Experiment gives TiCo3 (Pm-3m) a volume of 11.80 Å³/atom (diffraction). PBEsol predicts that L12 TiCo3 (space group Pm-3m) has a volume of 11 Å³/atom.

PBEsol predicts that Ba3As2 (space group P-3m1, no. 164) (remark: doubtful) has a c lattice constant of 6.865 Å.

r2SCAN+D3(BJ)-ATM gives TlGaCl6 (space group R-3) an ε_∞ (isotropic average) of 4.779 and a static refractive index n(0) averaged over directions of 2.186.

TM gives CaYSeS (space group R3m, no. 160) a volume of 23 Å³/atom.

r²SCAN predicts that IrAgCu2 (space group Pmm2, no. 25) has a density of electronic states g(E) within roughly 0.2 eV on either side of the Fermi level of 0.733 states/eV per atom, an average v_F of 3.604 10⁵ m/s, an intraband plasma frequency ω_p (isotropic average) of 5.401 eV and a direction-averaged ρλ of 8.763 10⁻¹⁶ Ω m².

PBEsol predicts that Ca4La4IrRu (space group I4/mmm, no. 139) has a density of electronic states g(E) within roughly 0.4 eV on either side of the Fermi level of 0.961 states/eV per atom, a G_H of 18.65 GPa, a Young's modulus (Voigt–Reuss–Hill average) of 48.22 GPa, an ω_max(Γ) of the simulation cell of 216.6 cm⁻¹, a VRH Poisson's ratio of 0.293 and a longitudinal acoustic velocity (polycrystalline average) of 3.641 km/s.

r²SCAN predicts that Cd3Zn3S2Se4 (space group P3m1, no. 156) has a hole eff. mass (directional harmonic avg.) of 0.393 m_0.

HSE06 gives BaY4Ca (space group P4/mmm, no. 123) a density of electronic states g(E) within roughly 0.2 eV on either side of the Fermi level of 1.578 states/eV per atom.